Computed values

BiSbSeTe2, ultrathin sheet; PBE+D3(BJ); electron effective mass 0.10 electron masses
γ-GaSe (R3m), -1% biaxial strain in the (0001) plane; r²SCAN+D3(BJ); volume 24.1 Å³ per atom; vs expt.: unstrained GaSe (P63/mmc): volume = 24.13 Å³/atom (diffraction)
ordered Hf0.2Zr0.4Ti0.4N (C2/m), (001) biaxial strain, ε∥ = +2%, ε⊥ = 0; PBE; mean distance to the nearest neighbour 2.208 Å; shortest distance from N to its first shell of neighbours 2.171 Å; longest distance from N to its first shell of neighbours 2.317 Å
ZrGeSi2O8 (C2/m), +2.4% biaxial strain in the (001) plane; PBE; hole mass (harmonic mean over directions) 1.617 m_e